Computed values

| Crystal | Space group | Case | experiment | Method | Remark | Result |
|---|---|---|---|---|---|---|
| antifluorite Li2Se | Fm-3m | - | volume = 18.05 Å³/atom (diffraction) | HSE06 | - | volume 18 A^3/atom |
| orthorhombic Sr(OH)2 (strontium dihydroxide) | Pnma, No. 62 | - | - | HSE06+D3 | - | theoretical Eg^dir 6.25 eV |
| YSAG (yttrium scandium aluminium garnet) | - | - | - | revPBE | - | formation energy from the elements -3.2 eV per atom |
| wurtzite zinc monosulfide | - | - | a = 3.82, c = 6.26 Å (wurtzite, 300 K) | r²SCANh | - | lattice parameter a 3.809 angstrom; lattice constant c 6.243 angstrom |
| pyrite-type manganese ditelluride | - | - | formation enthalpy = -125.6 kJ/mol | r²SCAN | - | formation energy from the elements -0.4 eV per atom |
| monoclinic B4C (tetraboron carbide) | Cm, No. 8 | - | B4C (R-3m): shear modulus = 190 GPa (300 K), Young's modulus = 448 GPa (293 K), Poisson's ratio = 0.18 (ceramic, hot-pressed, 99.5% dense) | vdW-DF2 | - | isotropic shear modulus 206 GPa; Young's modulus of a randomly oriented polycrystal 474 GPa; isotropic Poisson's ratio 0.151 |
| rhombohedral germanium(II) telluride | - | - | GeTe (Fm-3m): volume = 27.16 Å³/atom (diffraction) | r²SCAN | - | volume 28 A^3/atom |
| hexagonal CsTi3Bi5 intermetallic | P6/mmm, No. 191 | - | - | vdW-DF3-opt2 | - | K0 30 GPa |
| fluorite cadmium difluoride | Fm-3m, No. 225 | - | bulk modulus = 105.4 GPa (fluorite, 295 K, adiabatic, ultrasonic pulse) | revTPSS | - | K0 102 GPa |
| orthorhombic Ta3N5 (tritantalum pentanitride) | Cmcm, No. 63 | r2SCAN-optimized structure | - | G₀W₀@r²SCAN, plus r²SCAN's shift by spin-orbit coupling | - | theoretical Eg 2.2 eV |
| K2CuIn3Se6 | C2/c | - | - | HSEsol | - | lattice parameter a 11.435 angstrom; b-axis length 11.441 angstrom; lattice constant c 21.293 angstrom; crystallographic angle β 97.76 deg |
| α-ZrSi | Pnma | - | volume = 17.41 Å³/atom (diffraction) | BLYP | - | volume 18 A^3/atom |
| stolzite (lead tungsten oxide) | - | - | volume = 14.91 Å³/atom (1 K, diffraction) | PBE+U | - | volume 16 A^3/atom |
| orthorhombic barium gadolinium zinc oxide BaGd2ZnO5 | Pnma, No. 62 | - | volume = 14.34 Å³/atom (diffraction) | HSE06 | - | volume 14 A^3/atom |
| cubic perovskite potassium trifluoromanganate | - | - | - | r²SCAN+U | in its own antiferromagnetic order | magnetization M 0.0 μ_B/atom |
| monoclinic nickel tungsten oxide | - | - | - | RPBE | of the electrons alone, at long wavelengths | refractive index 2.76; Δn 0.167 |